First-principles data

Experimentally, AgGaS2 (I-42d) has a volume of 21.30 Å³/atom (diffraction). chalcopyrite AGS [I-42d] was studied in r²SCAN+rVV10, where its cell volume per atom equals 21.2 Å³ per atom.